AgSc₂AsSe₂ (I4̄m2), uniaxial [100] strain of +3%
functional: optB88-vdW
volume: 28.2 Å³/atom

Ta₅Fe (P4/mmm), (100) in-plane biaxial strain of +1.2%
functional: EAM (force field)
volume: 16.8 Å³/atom

ordered Ta₀.₇₅Nb₀.₂₅Pd₂ (C2/m)
functional: PBEsol
volume: 15.3 Å³/atom

BaHfAs₂O₈ (P3̄)
functional: HSE06
volume: 16.0 Å³/atom

AlB₂N₂P (I4̄m2)
functional: PBEsol
volume: 9.3 Å³/atom

VIr₃Al₂ (P4/mmm)
functional: AM05
volume: 13.4 Å³/atom

Ag2MnGeS4 (I-4)
functional: HSE06
volume: 22.5 Å³/atom

Al3P2As (Pmn21)
functional: GFN1-xTB (tight binding)
volume: 21.5 Å³/atom

Ba₃SeTe₂ (Immm)
functional: rev-vdW-DF2
volume: 41.3 Å³/atom

Ga₄NAs₂P (R3m)
functional: r²SCAN+SOC
volume: 19.2 Å³/atom

MgCd2ZnSe4 (P-42m)
functional: r2SCAN
volume: 26.6 Å³/atom

chalcopyrite CuInSe₂
functional: LDA
volume: 23.3 Å³/atom
measured: volume = 24.30 Å³/atom (293 K, diffraction)

AgInS₂ (Pmn2₁)
functional: r2SCAN
volume: 25.0 Å³/atom
measured: AgInS2 (R-3m): volume = 19.76 Å³/atom (diffraction)

ScPt6In (P4/mmm)
functional: r²SCAN+SOC
volume: 15.9 Å³/atom

post-perovskite MgGeO₃ (Cmcm), (100) in-plane biaxial strain of -1%
functional: r2SCAN
volume: 8.9 Å³/atom
measured: unstrained MgGeO3 (C2/c): volume = 10.88 Å³/atom (293 K, diffraction)

KAs₄O₆Br (P6/mmm)
functional: SCAN+rVV10
volume: 17.6 Å³/atom
measured: volume = 17.91 Å³/atom (diffraction)